InGaS2, two-dimensional crystal, 2L, θ = 180°, S atop Ga
functional: HSE06@PBE
computed band gap: 2.2 eV

BaSrO4 [Pmmn], 2 + 2 superlattice
functional: HSE06@PBE
computed band gap: 4.2 eV

Li2BrCl [R-3m], superlattice with a 2 + 2 repeat
functional: HSEsol
computed band gap: 6.1 eV

BeSiCS, two-dimensional crystal, 2L, θ = 180°, S atop C
functional: PBEsol+D3(BJ)
remark: doubtful: so small a gap may close between the k-points
computed band gap: 0.0 eV

CdZnS2 [P-4m2]
functional: r2SCAN
computed band gap: 1.8 eV

PbHgSe2 [P3m1]
functional: PBE
computed band gap: 0.5 eV

wolframite-type ScNbO4
functional: PBE
computed band gap: 3.7 eV
expt.: band gap 4.8 eV (monoclinic wolframite-type, powder, UV-vis diffuse reflectance)

As2SSeI2 [Pmn21]
functional: mBJ
computed band gap: 1.5 eV

CdF2, two-dimensional crystal
functional: r2SCAN+rVV10
computed band gap: 4.5 eV

NbSb2 [C2/m]
functional: r2SCAN+rVV10
computed band gap: 0.0 eV

Sb2SeTe2, two-dimensional crystal, 2L, θ = 180°, Te atop Sb
functional: HSE06@PBE
computed band gap: 0.6 eV

2H delafossite CuGaO2
functional: HSE06
computed band gap: 2.5 eV
expt.: CuGaO2 (phase not stated): optical gap 3.6 eV (direct absorption edge, at F and L points)

MnFeCoNi2 [Pm], 1 + 1 superlattice
functional: PBE
computed band gap: 0.0 eV

MoGeSi [Cmcm]
functional: PBEsol
computed band gap: 0.0 eV

NbAl5 [P6322]
functional: LDA (VWN)
computed band gap: 0.0 eV

ZrS2, two-dimensional crystal, bilayer, parallel stacking, S over S
functional: rSCAN
computed band gap: 1.3 eV